DFT results

According to r²SCAN+rVV10, HfRuIrAl (F-43m) has a V/N of 15.1 Å³ per atom. According to PBEsol+D3, Ga3AlPAs3 (#25) has a V/N of 22.1 Å³ per atom. According to r2SCAN, WMoAl2 (#47) has a V/N of 15.2 Å³ per atom. At the optB88-vdW level, Pt3Ag5 (#166) shows a V/N of 16.7 Å³ per atom. According to SevenNet-0 (machine-learned potential), Al2GeSe (#122) (+3% biaxial strain in the (001) plane) has a V/N of 24.2 Å³ per atom. At the r2SCAN level, Sr2MgZn (#99) shows a V/N of 33.8 Å³ per atom. According to PET-OMAD-S (machine-learned potential), Sc5Al2N7 (#166) has a V/N of 10.3 Å³ per atom. At the PET-MAD-S 1.6 (machine-learned potential) level, TiVTa2C4 (#10) shows a V/N of 10.3 Å³ per atom. At the SevenNet-l3i5 (machine-learned potential) level, ZrNbMoN3 (#164) shows a V/N of 11.0 Å³ per atom. When SnCu (P63/mmc) is measured, the volume is 19.33 Å³/atom (diffraction). At the TPSS level, SnCu (P6/mmm) shows a V/N of 19.1 Å³ per atom. According to WC, RhIn2 (#225) has a V/N of 21.1 Å³ per atom. According to PBEsol, Mg2In2BrCl5 (#139) has a V/N of 24.7 Å³ per atom.